DFT results

AgCs₂I₆La, thin film exposing the (10-10) face, approximately 7 Å thick, with Cl on the outermost I sites by DFT-HSE06 -> theoretical direct band gap 3.815 eV
TiNi12 [I4/mmm], neutral Ni vacancy (10-fold site), 26-atom cell, Ti-rich by DFT-PBEsol -> ΔEf 1.11 eV
HfNi₂Si₂ [#139], Zn substituting for Si (ZnSi), sublattice concentration 1/10 by BEEF-vdW -> near-Fermi-level density of states (DOS, window half-width ≈ 0.4 eV) 0.602 states/eV per atom
Sc2HfN3 [P-3m1], C substituting for N (next to 3 Hf and 3 Sc), 1 in 12 by DFT-HSE06 -> near-Fermi-level density of states (DOS, window half-width ≈ 0.4 eV) 0.130 states/eV per atom
F₃HNa₄ [#221], Li substituting for Na (LiNa) (next to 4 F and 2 H), sublattice concentration 1/16 by r²SCAN+D3(BJ)-ATM -> substitution energy -0.08 eV
CsKCdSn [Amm2], neutral K vacancy, 32-atom cell, from the pure elements by DFT-r2SCAN -> ΔEf 0.96 eV
AlSc₃Se₄Te₂ [#5] by DFT-r2SCAN -> bulk modulus B 48 GPa
Co₄Ni₈Pt(1 1 0) [#12], 9.6 Å thick film by DFT-PBEsol -> magnetization M 0.99 Bohr magnetons per atom
La2AlSi [Amm2], (010) surface, 4.5 Å film by PBEsol+SOC -> surface energy per unit area 1.17 J m⁻²
melilite-type strontium magnesium disilicate by DD-RSH-CAM -> theoretical energy band gap 8.64 eV [measured: optical gap = 7.29 eV (powder, 10 K, host exciton peak in synchrotron VUV excitation spectrum)]
CaAlSiN3 [P21], (100) surface, 9.8 Å film by r²SCAN+D3(BJ) -> theoretical direct band gap 2.883 eV [measured: bulk CaAlSiN3 (orthorhombic, Cmc21): band gap = 4.91 eV]
Al₅Ti₄(1 1 0) [#139], 18.3 Å thick film by DFT-PBEsol -> near-Fermi-level density of states (DOS, window half-width ≈ 0.2 eV) 0.916 states/eV per atom
ZrNi2Sn [P63/mmc], (10-10) surface, 7.3 Å film by PET-OMat-S (machine-learned potential) -> surface energy per unit area 1.86 J m⁻²
3R delafossite CuO₂Y(10-10), 6.1 Å thick film by DFT-HSE06 -> theoretical energy band gap 0.44 eV [measured: bulk CuO2Y (phase not stated): optical gap = 3.5 eV]
RuTi₂ [#139], Mo substituting for Ti (MoTi), sublattice concentration 1/18 by DFT-PBEsol -> substitution energy 0.28 eV
NbS₄W [#160], As substituting for S (AsS) (site 3 of 8), sublattice concentration 1/24 by GFN1-xTB (tight binding) -> near-Fermi-level density of states (DOS, window half-width ≈ 0.4 eV) 0.601 states/eV per atom
Au3Ag3Ga [P63/m], (0001) surface, 11.8 Å film by PET-OMat-S (machine-learned potential) -> surface energy per unit area 0.65 J m⁻²
NiO₄Sr₂ [#139] by DFT-PBEsol -> magnetization M 0.10 Bohr magnetons per atom
BiSn₄Te₅ [#87], I substituting for Te (ITe) (next to 1 Bi and 5 Sn), sublattice concentration 1/15 by DFT-r2SCAN -> lattice parameter c 6.414 Å, average distance from the impurity site to the 6 nearest atoms 3.385 Å, relative change in mean atomic volume 1.049 %
CaSr₈(0 0 1) [#139], 11.8 Å thick film by DFT-r2SCAN -> mean NN distance 4.165 Å, slab thickness between the outermost nuclei 9.098 Å, shortest interatomic contact 4.093 Å
ScRu4Sn6 [I-42m], (001) surface, 4.9 Å film by DFT-r2SCAN -> workfunction 4.55 eV
PdTiZn₂(1 1 0) [#216], 6.5 Å thick film by DFT-HSE06 -> near-Fermi-level density of states (DOS, window half-width ≈ 0.2 eV) 0.524 states/eV per atom
CaIn₄MgNi₂(0 1 0) [#38], 8.4 Å thick film by PET-OMat-S (machine-learned potential) -> surface energy per unit area 0.83 J m⁻²
AgCuPdTa [#129] by DFT (LDA) -> near-Fermi-level density of states (DOS, window half-width ≈ 0.4 eV) 0.518 states/eV per atom